Calculated properties

At the r²SCAN level, Cs2AgCl7 (space group I4/mmm) (+2.4% uniaxial strain along [001]) shows a mean transverse strain ε<sub>trans</sub> of -0.175 %.
At the SCAN level, SnSiO4 (space group Cmmm) (-1% uniaxial strain along [001]) shows an atomic volume of 9.8 A^3/atom.
According to GGA-PBEsol, Sr2HgO2Br2 (space group C2/m) has a VRH shear modulus G of 15.32 GPa, a VRH Young's modulus of 41.23 GPa, a ν<sub>H</sub> of 0.345, a longitudinal sound velocity v<sub>l</sub> (polycrystalline) of 3.318 km s⁻¹ and a polycrystalline shear wave velocity of 1.613 km s⁻¹.
At the B3LYP level, Sn<sub>4</sub>Mg<sub>2</sub>NaKO<sub>10</sub>F<sub>2</sub> (space group No. 12) shows a calculated lowest direct bandgap of 3.871 eV.
At the HSE06+D3(BJ) level, MoSnS<sub>4</sub> (space group No. 38) shows a heat of formation of -0.43 eV/atom.
According to PET-OMAD-S (machine-learned potential), SnHgCu<sub>2</sub>S<sub>2</sub>Se<sub>2</sub> (space group No. 42) has a min. optical phonon freq. at Γ (imag. as negative) of 37.46 cm^-1, a lattice thermal conductivity (κ<sub>xx</sub> + κ<sub>yy</sub> + κ<sub>zz</sub>)/3 at 300 K of 1.797 W m-1 K-1 and an orientation-averaged phonon thermal conductivity at 300 K for isotopically pure material of 1.808 W m-1 K-1.
At the GGA-PBEsol level, HgCdSSe (space group P63mc) shows a min. optical phonon freq. at Γ (imag. as negative) of 21.01 cm^-1.
At the r²SCAN level, Cu2CdSiSe2Te2 (space group C2) shows a hole effective mass (harmonic mean over directions) of 0.227 m₀, a VRH shear modulus G of 24.83 GPa, a VRH Young's modulus of 65.41 GPa, a ν<sub>H</sub> of 0.317 and a longitudinal sound velocity v<sub>l</sub> (polycrystalline) of 4.058 km s⁻¹.
At the GGA-PBEsol level, GaSrP (space group No. 156) shows a bulk modulus K of 49 GPa.
According to HSE, Ca<sub>3</sub>AlGa<sub>2</sub>Si<sub>2</sub>NbO<sub>14</sub> (space group No. 5) (remark: doubtful: it includes the strain energy of another functional's geometry) has a mixing energy relative to Ca<sub>3</sub>Al<sub>3</sub>Si<sub>2</sub>NbO<sub>14</sub> and Ca<sub>3</sub>Ga<sub>3</sub>Si<sub>2</sub>NbO<sub>14</sub> in the P321 structure of 0.447 meV per atom.
According to PET-OMat-S (machine-learned potential), Al<sub>5</sub>P<sub>4</sub>Sb (space group No. 82) has a VRH shear modulus G of 42.31 GPa, a VRH Young's modulus of 106.6 GPa, a C<sub>11</sub> of 121.4 GPa, a C<sub>12</sub> of 44.82 GPa, a C<sub>13</sub> of 54.40 GPa and a C<sub>33</sub> of 113.8 GPa.
According to r²SCAN, Cd<sub>3</sub>ZnBa (space group No. 107) has a mean density of states in a window of roughly ±0.2 eV centred on E<sub>F</sub> of 0.654 states/eV per atom.
At the r²SCAN level, Bi<sub>4</sub>Sr<sub>3</sub>BaCs<sub>4</sub> (space group No. 121) shows a heat of formation of -0.91 eV/atom.
At the r²SCAN level, Rb<sub>2</sub>SCl<sub>6</sub> (space group No. 225) shows an atomic volume of 27.4 A^3/atom.
According to DFT-LDA, Ga2SSe2 (space group I41md) has a hole effective mass (harmonic mean over directions) of 0.355 m₀.
At the r²SCAN level, SrBO<sub>3</sub> (space group No. 1) shows a heat of formation of -2.60 eV/atom.
According to GGA-PBEsol, ZnPd<sub>2</sub>Sr (space group No. 166) (remark: without LO-TO splitting) has a top zone-centre optical mode of 215 cm^-1.
According to WC, Zn<sub>2</sub>Ir<sub>2</sub>LaB (space group No. 123) has a calculated bandgap of 0.00 eV.
At the B3LYP level, alpha-GaAgO<sub>2</sub> (-3% uniaxial strain along [0001]) shows a calculated bandgap of 2.62 eV. Experiment gives unstrained GaAgO2 (3-layer polytype, R-3m) a band gap of 2.5 eV (powder, diffuse reflectance).
According to HSE, Ni<sub>4</sub>Fe<sub>3</sub>Ge (space group No. 123) (at 8 GPa) (remark: doubtful: the cell isn't fully relaxed) has a min. optical phonon freq. at Γ (imag. as negative) of 151.4 cm^-1.
According to r²SCAN, ZrSnTe (space group P4/nmm) has a length of lattice vector a of 4.096 Å, a unit cell dimension c of 8.784 Å, a ρ of 7.607 g/cc and a mean NN distance of 3.013 Å. Measurements on ZrSnTe (P4/nmm) find a = 4.055, c = 8.711 Å and a density of 7.826 g/cm³ (tetragonal, calculated from X-ray cell).
At the HSE level, V3Al (space group P4/mmm) (-2.4% biaxial strain in the (100) plane, other dimensions held) shows a calculated bandgap of 0.00 eV. When unstrained V3Al (phase not stated) is measured, the band gap is 0 eV (a metal, no gap).
According to PET-OMAD-S (machine-learned potential), VRhBa<sub>2</sub>O<sub>6</sub> (space group No. 225) has an atomic volume of 12.2 A^3/atom.
According to GGA-PBEsol, BaMgAl (space group I4/mmm) has a bulk modulus K of 26 GPa.